* LaLiP2O7 (I-4m2, #119): PW91 volume 11.0 Å^3/atom
* Gd2NBr3 (P-1, #2): PBE+U magnetic moment 0.00 Bohr magnetons per atom
* alpha-SeBr, under 8 GPa: rev-vdW-DF2 length of lattice vector a 14.02 Å, unit-cell edge length b 5.650 Å, mass per unit volume 5.891 g/cm3, mean nearest-neighbor separation 2.443 Å, min. Br–1NN distance 2.500 Å, d_max from Br to its first coordination shell 2.500 Å; vs expt.: SeBr (Aea2): a = 14.069, b = 6.744, c = 5.309 Å (diffraction, on the paper's own axes)
* Ga3PSb2 (P3m1, #156): DFT-PBE mass per unit volume 4.975 g/cm3, mean nearest-neighbor separation 2.535 Å, length of lattice vector a 4.237 Å, lattice constant c 10.38 Å, average distance from the P site to its 4 nearest neighbors 2.502 Å
* PdNi3 (Cmmm): EAM (force field) volume 12.1 Å^3/atom
* Nb3O7F (Cmmm): HSE06@PBE calculated min. direct gap 4.165 eV
* rhombohedral TiBaO3: RPBE (remark: without LO-TO splitting) ω_max(Γ) 567 1/cm; vs expt.: highest zone-centre phonon 522 cm⁻¹ (single crystal, Raman scattering)
* ordered Cd0.5Hg0.5Br2 (P-4m2, #115): DFT (LDA) enthalpy of formation -0.92 eV per atom
* WZrC2 (P-6m2, #187), +1.2% uniaxial strain parallel to [1-100]: DFT-PBEsol ⟨ε_⊥⟩ -0.250 %
* LaNi3 (R-3m), -1% uniaxial strain along [1-100]: PET-OMat-S (machine-learned potential) volume 15.2 Å^3/atom; vs expt.: unstrained LaNi3 (R-3m): volume 15.56 Å³/atom (diffraction)
* Nb2Zr2Pb2SrO12 (R-3m, #166), in the Ba2SrZr2Nb2O12 lattice: DFT-PBE electron band mass 0.55 m0
* fcc Sc: AM05 calculated VBM–CBM gap 0.00 eV; vs expt.: Sc (P63/mmc): band gap 0 eV (a metal, no gap)